How well do first-principles methods describe C-type CrP3O9 (Cc)?

Volume: experiment: 11.86 Å³/atom (293 K, diffraction) | calculated: r2SCAN+U 11.94 Å³/atom